Q: What does r2SCAN give for tetragonal MgZn2Se3 (space group I-4m2)?
A: The volume is 24 Å³ per atom.

Q: What does r2SCAN give for tetragonal MgCuAu8 (space group P4/m)?
A: The volume is 17 Å³ per atom.

Task: estimate the r2SCAN result for tetragonal Mg2Ir5AlB2 (space group P4/mbm).
Answer: volume 13 Å³ per atom

As measured, P (Cmce) has a volume of 19.03 Å³/atom (293 K, diffraction).
Task: estimate the r2SCAN+rVV10 result for P (space group I-43d).
Answer: volume 17 Å³ per atom

Measurements on Y2MgCu2 (P4/mbm) find a volume of 21.76 Å³/atom (diffraction).
Q: What does r2SCAN give for tetragonal Y2MgCu2 (space group P4/mbm)?
A: The volume is 22 Å³ per atom.

Task: estimate the r2SCAN result for hexagonal Re3OsN (space group P-6m2).
Answer: volume 13 Å³ per atom

Measurements on CaRh6As4 (P-6m2) find a volume of 15.33 Å³/atom (diffraction).
Task: estimate the r2SCAN result for hexagonal CaRh6As4 (space group P-6m2).
Answer: volume 16 Å³ per atom

Task: estimate the r2SCAN+rVV10 result for orthorhombic Na3In2Bi3 (space group Cmcm).
Answer: volume 31 Å³ per atom

Task: estimate the r2SCAN result for tetragonal GdRhAs (space group I4_1md).
Answer: volume 20 Å³ per atom

Task: estimate the r2SCAN+rVV10 result for orthorhombic LiEuPSe4 (space group Ama2).
Answer: volume 25 Å³ per atom

Task: estimate the PBE result for trigonal Na2Ga2Sb2O7 (space group P-3).
Answer: volume 16 Å³ per atom

Q: What does r2SCAN give for monoclinic La2CoReO6 (space group P2_1/c)?
A: The volume is 13 Å³ per atom.

Q: What does r2SCAN+rVV10 give for tetragonal BaBe2N2 (space group P4/mbm)?
A: The volume is 13 Å³ per atom.

Task: estimate the r2SCAN result for hexagonal TiTaN2 (space group P6_3/mmc).
Answer: volume 10 Å³ per atom

Task: estimate the r2SCAN result for cubic SrSeF6 (space group Fm-3m).
Answer: volume 21 Å³ per atom

Q: What does r2SCAN give for tetragonal ThMn2Zn2 (space group I4/mmm)?
A: The volume is 19 Å³ per atom.